Compound, Symmetry, Case, Method, Computed electronic band gap [eV], observed
As3Ga5N2, "Imm2, No. 44", external pressure of 3 GPa, r2SCAN, 0.00, -
AlInO3, "R32, No. 155", under biaxial strain of -1.5% in the (0001) plane, HSE06@PBE, 4.41, -
Br3Mg2PbSb, "P4/mmm, No. 123", -, RPBE, 0.00, -
GeO4Zn3, "Cm, No. 8", -, HSE06@PBE, 1.07, -
GeSi3O8, C2/m, at 6 GPa, HSE06@PBE, 6.21, -
B2Co2La, "I4/mmm, No. 139", under biaxial strain of +0.8% in the (001) plane, r2SCAN, 0.00, "unstrained B2Co2La (I4/mmm): band gap = 0 eV (metallic, no gap)"
Ge2Pt3SiTi3, "P3m1, No. 156", -, PBE+SOC, 0.65, -
CNNb2, "Amm2, No. 38", -, r2SCAN, 0.00, -
IrO6Sr2V, "I4/m, No. 87", -, LDA, 0.15, -
ordered ZnS0.75Se0.25, "P3m1, No. 156", under biaxial strain of +1% in the (0001) plane, PBE0@PBE, 3.20, -
tantalum phosphide, "I4_1md, No. 109", in the TaAs lattice, PBEsol, 0.00, "unstrained TaP (I41md): band gap = 0 eV (metallic, no gap)"
Ge4NiPtRu2, "Pm, No. 6", -, AM05, 0.00, -
TaW6, C2/m, "-3.6% biaxial strain in the (001) plane, other dimensions held", AM05, 0.00, -
C5Hf2NbTa2, "R-3m, No. 166", "(0001) in-plane biaxial strain of +2%, no out-of-plane cell relaxation", rSCAN, 0.00, -
CLi4TeTl2, "R-3m, No. 166", in the Li4Tl2CSe lattice, AM05, 0.00, -
double perovskite Ba2LiO6Os, -, under biaxial strain of -0.75% in the (111) plane, PBE, 0.00, -
alpha-Ga2O3, R-3c, +1.5% biaxial strain in the (0001) plane, PBEsol, 2.45, "unstrained Ga2O3 (α, corundum, R-3c): band gap = 5.1 eV"
LiZr, "Pm-3m, No. 221", in the ZrRu lattice, AM05, 0.00, -
ordered Sn0.5Si0.5O2, "Cmmm, No. 65", -, HSE06, 3.78, -
ordered In0.5Al0.5As0.5Sb0.5, "Pmm2, No. 25", -, HSE06, 0.90, -
hexagonal copper(II) selenide, -, external pressure of 3 GPa, PBEsol, 0.00, -
CNRu2Ti4, "P-3m1, No. 164", in the Ti4Mo2CN lattice, rSCAN, 0.00, -
potassium manganese fluoride, "P4/mmm, No. 123", -, rSCAN, 2.29, -
ordered Ge0.625Si0.375, "P3m1, No. 156", -1.6% uniaxial deformation along [11-20], PBEsol0, 1.27, -